Computed values

Task: estimate the HSEsol result for barium zirconate (BaZrO3) [I4/mcm].
Answer: calculated width of the largest electronic gap close to EF 4.627 eV and calculated energy gap between occupied and unoccupied states 4.627 eV
In the lab, BaZrO3 (cubic perovskite, Pm-3m) shows a band gap of 5.3 eV.

Q: What does r²SCANh give for a Mo(Nb) center in ordered LiTa0.5Nb0.5O3 [P4mm] (substitution level 1/4)?
A: The calculated width of the largest electronic gap close to EF is 1.534 eV, the calculated energy gap between occupied and unoccupied states is 1.435 eV, the total spin moment ms of the cell is 1 μB and the largest single-site spin moment (m_max) is 0.799 μB.

Q: What does r2SCAN meta-GGA give for an In(i)[0] center in In2Ga4N5As [P3] (supercell size: 36 atoms)?
A: The calculated width of the largest electronic gap close to EF is 0.284 eV and the calculated energy gap between occupied and unoccupied states is 0.000 eV.

Task: estimate the HSE06 hybrid DFT result for a Ga(C) center in Cs2MgFeC6N6 [Fm-3m] (substitution level 1/12).
Answer: calculated width of the largest electronic gap close to EF 2.430 eV, calculated energy gap between occupied and unoccupied states 2.066 eV, total spin moment ms of the cell 1 μB and largest single-site spin moment (m_max) 0.620 μB

Task: estimate the optB88-vdW result for a P(Se) center in SrLaAsSe [R3m] (substitution level 1/7).
Answer: calculated width of the largest electronic gap close to EF 0.778 eV and calculated energy gap between occupied and unoccupied states 0.000 eV

Task: estimate the HSE06 hybrid DFT result for Te4O9 [R-3].
Answer: calculated width of the largest electronic gap close to EF 3.574 eV and calculated energy gap between occupied and unoccupied states 3.574 eV

Q: What does mTASK give for a Fe(Zn) center (site 1 of 2) in α-zinc orthovanadate (substitution level 1/6) (remark: doubtful)?
A: The calculated width of the largest electronic gap close to EF is 2.249 eV.
Experiment gives undoped Zn3V2O8 (Cmce) a band gap of 2.96 eV (powder, UV-vis absorption edge with integrating sphere).

Task: estimate the HSE06 hybrid DFT result for a neutral Sr vacancy in SrCaMgPSb [Cmc21] (30-atom cell).
Answer: calculated width of the largest electronic gap close to EF 1.434 eV and calculated energy gap between occupied and unoccupied states 0.000 eV

Task: estimate the GW (G0W0 from r²SCAN) result for a neutral As-on-Al antisite in In3AlAs3Sb [Pm] (32-atom cell).
Answer: calculated width of the largest electronic gap close to EF 0.659 eV and calculated energy gap between occupied and unoccupied states 0.659 eV

Q: What does r2SCAN meta-GGA give for Ge substituting for Al in a sheet of MgAl2Se4 (1 in 8) (remark: doubtful: the moment doesn't fit the electron count, so bands are partly filled on this k-mesh)?
A: The calculated width of the largest electronic gap close to EF is 0.416 eV and the calculated energy gap between occupied and unoccupied states is 0.000 eV.

Task: estimate the PBEsol0 result for Sb substituting for Pb in YCuPbS3 [Pnma] (1 in 8) (remark: doubtful: the cells may differ in a second way, such as a distortion that only some of them made, so their differences needn't come from the stated change).
Answer: calculated width of the largest electronic gap close to EF 1.837 eV and calculated energy gap between occupied and unoccupied states 1.837 eV

Task: estimate the HSE06 hybrid DFT result for an In(Cd) center in FrCdCl3 [Pm-3m] (substitution level 1/8).
Answer: calculated width of the largest electronic gap close to EF 2.463 eV and calculated energy gap between occupied and unoccupied states 0.000 eV